{"compound": "demicheleite-(Br) (BiSBr)", "space_group": "Pnma", "measured": "volume = 26.00 Å³/atom (diffraction)", "method": "DFT-r2SCAN", "volume [Å³ per atom]": 28.9}